First-principles data

aluminum telluride (Al5Te6) (C2/m), using the In5Te6 cell parameters
functional: HSE06
computed bandgap: 0.00 eV

platinum palladium silicide (Pt2Pd3Si4) (P3m1), pressure: 5 GPa
functional: HSE06
computed bandgap: 0.00 eV

lutetium bismuth oxide (LuBiO4) (P21/c)
functional: DD-RSH-CAM
computed bandgap: 3.27 eV

Rb2TeSeS4 (P1)
functional: HSE03+SOC
computed bandgap: 1.83 eV

intermetallic Mg4Pt3Zn (P4/mmm)
functional: HSE06
computed bandgap: 0.00 eV

Ag4Hg2Sn2SeS3Te4 (Cm), pressure: 2 GPa
functional: PBE0
computed bandgap: 1.44 eV

L12 FePt3, +1.6% biaxial (001) strain at constant perpendicular cell length
functional: PBEsol+DMFT
remark: not the ground state
computed bandgap: 0.00 eV

yttrium manganese iron germanide (YMnFeGe2) (I-4m2), (001) biaxial strain, ε = +0.75%
functional: HISS
computed bandgap: 0.00 eV

CsTaBr6 (R-3)
functional: WC
computed bandgap: 1.57 eV

strontium magnesium oxide (SrMg4O5) (C2/m), +4.5% biaxial (001) strain at constant perpendicular cell length
functional: HSE06
computed bandgap: 4.45 eV

tetragonal SrCuO2, +1.5% uniaxial deformation along [001], cell otherwise fixed
functional: HSE06
computed bandgap: 0.00 eV
experiment: unstrained SrCuO2 (phase not stated): optical gap 1.8 eV

scandium indium gallium nitride (Sc2InGa2N5) (P-1), ordering with P-1 symmetry, 56% of pairs unlike
functional: HSE06
computed bandgap: 3.09 eV

C4H5N3O2 (P1), pressure: 4 GPa
functional: HSE12
computed bandgap: 3.30 eV

intermetallic Rh2Cu4Al9 (P-3m1)
functional: PBEsol
computed bandgap: 0.00 eV

lutetium carbide (Lu3C2) (P-3m1), using the Sc3C2 cell parameters
functional: HSEsol+SOC
computed bandgap: 0.00 eV

AgSbSe (Pnma), under uniaxial strain of -1.6% in the [001] direction
functional: HSE06
computed bandgap: 0.68 eV

Fe5Co3 (I4/mmm)
functional: SCAN+rVV10
computed bandgap: 0.00 eV

HAlSO5 (C2/c)
functional: HSE06
computed bandgap: 8.24 eV

CuAgSb2S4 (Pmn21)
functional: HSE06
computed bandgap: 1.65 eV

hexagonal GaTe
functional: LDA
computed bandgap: 0.15 eV
experiment: GaTe (P63/mmc): smallest direct gap 1.45 eV (film, optical transmission)

cesium rubidium silver arsenide (CsRb2Ag3As2) (R-3m), -4.5% biaxial (0001) strain at constant perpendicular cell length
functional: DD-RSH-CAM
computed bandgap: 2.03 eV

B1 RbCl
functional: GW (G0W0 from PBE)
computed bandgap: 7.84 eV
experiment: band gap 8.2 eV (NaCl type)

molybdenum sulfide (Mo2S3) (P21/m), (001) biaxial strain, ε = +1.5%
functional: GFN1-xTB (tight binding)
remark: doubtful: it relaxed to a cell whose proportions differ from the given one's by over 8%
computed bandgap: 0.00 eV

KSbI4 (C2/m), (100) biaxial strain, ε = -0.75%
functional: HSE06+D3
computed bandgap: 2.11 eV